DFT results

crystal & symmetry & system & functional & remark & result & experimental value \\
\hline
GeLi2O3 & Aem2, No. 39 & - & r2SCAN & - & average volume per atom 11.0 Å^3/atom & GeLi2O3 (Cmc21): volume = 10.66 Å³/atom (diffraction) \\
HfNb3Ge & I4/mmm & - & r2SCAN & - & average volume per atom 18.3 Å^3/atom & - \\
K2O2Pb & Cm, No. 8 & - & HSE06+D3 & - & theoretical band gap 2.84 eV & - \\
RbKMn2N2 & P4mm & - & r2SCAN & - & mass per unit volume 2.77 g cm⁻³; energy relative to competing phases 85 meV per atom; crystal binding energy relative to isolated atoms 3.25 eV per atom; density of states at the Fermi energy 0.27 per eV per atom & - \\
InNaO2 & R-3m, No. 166 & - & PBE & - & theoretical band gap 1.92 eV & band gap = 3.9 eV (powder) \\
Ca2H6MnRe & Fm-3m, No. 225 & - & r2SCAN & - & maximum on-site magnetic moment 2.99 μB; μ_0M 0.00 T; FM stabilisation energy against the most favourable competing order -99 meV per magnetic atom & - \\
AsH3La2 & P-3m1, No. 164 & - & r2SCAN & - & average volume per atom 16.9 Å^3/atom & - \\
Li3O4U & I4/mmm, No. 139 & - & PBE & - & mass per unit volume 6.26 g cm⁻³; energy relative to competing phases -9 meV per atom; crystal binding energy relative to isolated atoms 5.53 eV per atom & - \\
La3HfSb5 & P63/mcm & no spin & r²SCAN+rVV10 & - & average volume per atom 28.3 Å^3/atom & - \\
S2ScTeTm & Pmmn, No. 59 & - & HSE06 & 4f levels left out & theoretical direct band gap 2.17 eV & - \\
MgMnF4 & I41md & - & r²SCAN+U & - & max. AM spin splitting 0.25 eV; average altermagnetic (AM) splitting of opposite-spin bands 0.060 eV; stabilization energy of the best altermagnetic state over the best non-altermagnetic state 4.4 meV per magnetic atom & - \\
Ac2AsRbS2 & P-3m1, No. 164 & - & r²SCAN+rVV10 & - & average volume per atom 32.7 Å^3/atom & - \\
F6FeMg & P4_2nm, No. 102 & element: Li & r²SCAN+U & - & average Li intercalation voltage 6.82 V; theoretical specific capacity for lithium insertion 133 mAh/g & - \\
Cu2GeHgS4 & Pc, No. 7 & - & r2SCAN & - & theoretical band gap 0.42 eV & Cu2GeHgS4 (high-temperature orthorhombic, Pmn21): band gap = 1.6 eV \\
AgBr3Ni & R-3, No. 148 & - & HSE06 & - & theoretical band gap 3.10 eV & - \\
GdRuB4 & Cmmm & - & r2SCAN & - & bulk modulus B 226 GPa & - \\